Calculated properties

Q: What does PET-OMat-S (machine-learned potential) give for HP-LaPtSn?
A: The volume per atom is 24.2 Å^3/atom.
When LaPtSn (Pnma) is measured, the volume is 23.63 Å³/atom (diffraction).